DFT results

## SiO2 [Ima2], +0.75% biaxial strain in the (100) plane
MACE-MPA-0 (machine-learned potential) results
V/N: 18.7 Å³/atom
measured: unstrained SiO2 (P3121): volume = 12.58 Å³/atom (diffraction)

## hexagonal SnMoSe₄ [P-6m2, No. 187]
r²SCAN+rVV10 results
V/N: 23.1 Å³/atom

## sinoite (Si₂N₂O), under biaxial strain of +3.6% in the (010) plane
MACE-MPA-0 (machine-learned potential) results
V/N: 12.9 Å³/atom
measured: unstrained Si2N2O (Cmc21): volume = 11.81 Å³/atom (diffraction)

## ReFePt4Ga2 [R-3m]
DFT-PBEsol results
remark: doubtful
V/N: 14.6 Å³/atom

## CaAuBi [F-43m]
PBE+D3 results
V/N: 27.1 Å³/atom
measured: volume = 26.80 Å³/atom (diffraction)

## tetragonal ordered PbHf₀.₅Ti₀.₅O₃ [P4mm, No. 99]
MACE-MPA-0 (machine-learned potential) results
V/N: 13.8 Å³/atom

## monoclinic ordered Sc₀.₇₅In₀.₂₅N [C2/m, No. 12], under biaxial strain of +1% in the (001) plane
DFT-PBEsol results
V/N: 11.7 Å³/atom

## In2Sb2SeSTe4 [Imm2]
DFT-PBE results
V/N: 29.7 Å³/atom

## cubic HfO₂
LAK results
V/N: 10.9 Å³/atom
measured: volume = 11.15 Å³/atom (diffraction)

## layered perovskite Na₂La₂Ti₃O₁₀
SevenNet-l3i5+D3(BJ) (machine-learned potential) results
V/N: 12.4 Å³/atom
measured: volume = 12.36 Å³/atom (diffraction)

## tetragonal Na₂VGeO₅ [P4/nmm, No. 129]
PBE+U results
V/N: 13.1 Å³/atom

## monoclinic MoSTe [Cm, No. 8], [001] axis strained uniaxially by +1.5%
DFT (LDA) results
V/N: 21.5 Å³/atom

## orthorhombic SnTiO₂Se [Pmm2, No. 25]
SevenNet-0 (machine-learned potential) results
remark: doubtful: it relaxed to a cell whose proportions differ from the given one's by over 8%
V/N: 18.0 Å³/atom

## monoclinic Ta₂WMo₂ [C2/m, No. 12]
PET-MAD-S 1.6 (machine-learned potential) results
V/N: 16.6 Å³/atom

## trigonal GeBiSb₃Te₇ [P3m1, No. 156]
rev-vdW-DF2 results
V/N: 32.1 Å³/atom

## hexagonal ordered CoTiSi₀.₅Ge₀.₅ [P-6m2, No. 187]
PET-OMat-S (machine-learned potential) results
V/N: 13.8 Å³/atom

## Y2Ga3N5 [I4/mmm]
DFT-PBE results
V/N: 12.3 Å³/atom

## orthorhombic ZrTi₂VSi₄ [Pmmm, No. 47]
DFT-PBEsol results
V/N: 14.6 Å³/atom

## orthorhombic TaSiCSn [Pmm2, No. 25], P = 10 GPa
DFT-PBEsol results
V/N: 15.5 Å³/atom

## cubic Pb₂FeTaO₆ [Fm-3m, No. 225], P = 4 GPa
DFT-PBEsol results
V/N: 12.5 Å³/atom

## ZrGeSi2O8 [Imm2]
SevenNet-l3i5+D3(BJ) (machine-learned potential) results
V/N: 9.6 Å³/atom

## rhombohedral Li₂Co₃TaO₈ [R-3m, No. 166], [0001] axis strained uniaxially by -2%
DFT-PBEsol results
V/N: 9.4 Å³/atom

## B4NAsSb2 [R3m]
MACE-MPA-0 (machine-learned potential) results
V/N: 14.4 Å³/atom

## orthorhombic Ga₃P₂As [Imm2, No. 44], [001] axis strained uniaxially by -1.2%
DFT-PBE results
V/N: 21.6 Å³/atom

## orthorhombic YRe₂SiC [Cmcm, No. 63], P = 4 GPa
DFT-PBE results
V/N: 15.4 Å³/atom

## CoCdIn4 [I4/mcm]
DFT-PBE results
V/N: 22.0 Å³/atom

## hexagonal PbZnSSe [P-6m2, No. 187]
rev-vdW-DF2 results
V/N: 29.6 Å³/atom

## tetragonal K₂CuFeBr₆ [P4/mmm, No. 123]
DFT-PBE results
V/N: 28.7 Å³/atom

## tetragonal ordered In₀.₆Al₀.₄P [I-4m2, No. 119], under biaxial strain of +1% in the (001) plane
PET-OMat-S (machine-learned potential) results
V/N: 24.2 Å³/atom

## Ni9Sn2Sb [I4/mmm]
DFT (r2SCAN) results
V/N: 12.6 Å³/atom

## rhombohedral LaLuAl₂O₆ [R32, No. 155], [0001] axis strained uniaxially by +2%
DFT-PBEsol results
V/N: 10.5 Å³/atom

## Pb2SeTe [P3m1]
DFT (r2SCAN) results
V/N: 40.3 Å³/atom